compound & symmetry & case & experiment & method & remark & result \\
\hline
Sc2ZrSe4 & Cmmm, orthorhombic & - & - & GGA-PBEsol & - & incompressibility 70 GPa \\
BeIn2SiN4 & I-42m, tetragonal & - & - & PET-OMAD-S (machine-learned potential) & without LO-TO splitting & highest phonon wavenumber at q = 0 (without LO–TO splitting) 729 cm-1 \\
CaMgC4 & Cmmm, orthorhombic & - & - & SCAN & - & calculated band gap 2.3 eV \\
Ge2BiSbSe5 & R3m, rhombohedral & - & - & rVV10 & - & ΔHf -0.3 eV atom⁻¹ \\
ordered K0.5Na0.5Mg0.25Zn0.75P & Fmm2, orthorhombic & uniaxially strained by +3% along [100], zero transverse strain & - & MACE-MPA-0 (machine-learned potential) & - & energy relative to the unstrained structure 4.537 meV per atom; uniaxial normal stress (compression negative) 2.106 GPa \\
CaRhO6I & P312, trigonal & - & - & MACE-MPA-0+D3(BJ) (machine-learned potential) & - & ΔHf -1.4 eV atom⁻¹ \\
ordered GeS0.5Se0.25Te0.25 & Cm, monoclinic & 2 GPa & - & GGA-PBEsol & - & cell parameter a 6.867 Å; b lattice parameter 3.881 Å; c 12.80 Å; ρ_calc 5.565 g/cm3; avg. NN distance rNN 2.580 Å; distance from sulfur to the closest atom in its first coordination shell 2.502 Å \\
Ti2VSi3 & Amm2, orthorhombic & -1.6% biaxial strain parallel to (100) & - & TASK & - & DOS near EF (about ±0.2 eV) 0.456 states/eV per atom \\
Bi2Te3-type indium(III) telluride & - & +3% uniaxial deformation along [11-20] & unstrained In2Te3 (F-43m): volume = 35.18 Å³/atom (diffraction) & r2SCAN+D3(BJ) & - & V/N 31 Å³/atom \\
PtPd & P-6m2, hexagonal & - & - & revTPSS & - & DOS near EF (about ±0.2 eV) 1.975 states/eV per atom; average band velocity magnitude at EF 2.831 10⁵ m/s \\
SrAu2Sn2 & I4/mmm, tetragonal & - & - & TPSS & - & V/N 26 Å³/atom \\
Sc6CoRu3Ni2 & I4mm & - & - & GGA-PBEsol & - & ΔHf -0.5 eV atom⁻¹ \\
cubic aluminum phosphide & - & -1.5% biaxial strain parallel to (111) & unstrained AlP (cubic, F-43m): density = 2.4 g/cm³ (300 K); unstrained AlP (zinc blende, F-43m): a = 5.42 Å & r²SCAN & - & cell parameter a 5.439 Å; ρ_calc 2.394 g/cm3; avg. NN distance rNN 2.350 Å; distance from aluminum to the closest atom in its first coordination shell 2.350 Å; first-shell Al bond distance (max.) 2.369 Å; (111) out-of-plane strain 0.788 % \\
Rb2AgSb & Cmcm, orthorhombic & - & - & MACE-MPA-0 (machine-learned potential) & - & Hill shear modulus 7.32 GPa; VRH-averaged elastic modulus E 18.98 GPa; ν_VRH 0.297; polycrystalline P-wave velocity 2.438 km s⁻¹; polycrystalline transverse sound velocity 1.309 km s⁻¹; θD from the mean sound velocity 128.4 K \\
ordered BeTe0.75Se0.25 & Amm2, orthorhombic & - & - & SCAN+rVV10 & - & calculated smallest direct gap 2.262 eV \\
ordered PbSe0.8Te0.2 & C2/m, monoclinic & - & - & r²SCAN & doubtful & directional harmonic mean hole mass ⟨1/mh*⟩⁻¹ 0.140 m_e \\
ordered Pb2CdS1.5Se1.5 & C2/m, monoclinic & +2.25% uniaxial deformation along [010] & - & r²SCAN & - & V/N 26 Å³/atom \\
BaCu2As2 & P4/mmm, tetragonal & lattice parameters set to BaPd2As2 values & - & GGA-PBEsol & - & DOS near EF (about ±0.2 eV) 0.389 states/eV per atom; free-carrier plasma energy averaged over all directions 4.976 eV; in-plane Drude plasma frequency 4.090 eV; Drude plasma energy ħω_p along the c axis 6.389 eV; direction-averaged ρλ 16.08 10⁻¹⁶ Ω m²; bulk resistivity × MFP, basal plane 19.40 10⁻¹⁶ Ω m² \\
TeBr3 & Cm & - & - & MS1 & - & calculated band gap 2.4 eV \\
Rb2Li2GeO4 & C2/m & - & - & optB88-vdW & - & calculated smallest direct gap 2.396 eV \\
PbSn2ZnSe2S2 & Cm, monoclinic & - & - & GGA-PBEsol & - & V/N 26 Å³/atom \\
Ba4PBiO & I4mm & +2.25% shear strain between [100] and [001] & - & HSEsol & - & lowest zone-centre optic mode frequency (negative when imaginary) 32.84 cm-1 \\
W2Nb5 & R-3m, rhombohedral & lattice parameters set to Ta2Nb5 values & - & r2SCAN+SOC & - & DOS near EF (about ±0.2 eV) 1.138 states/eV per atom \\
HfPtZn4 & P6/mmm, hexagonal & - & - & MACE-MPA-0 (machine-learned potential) & - & incompressibility 126 GPa \\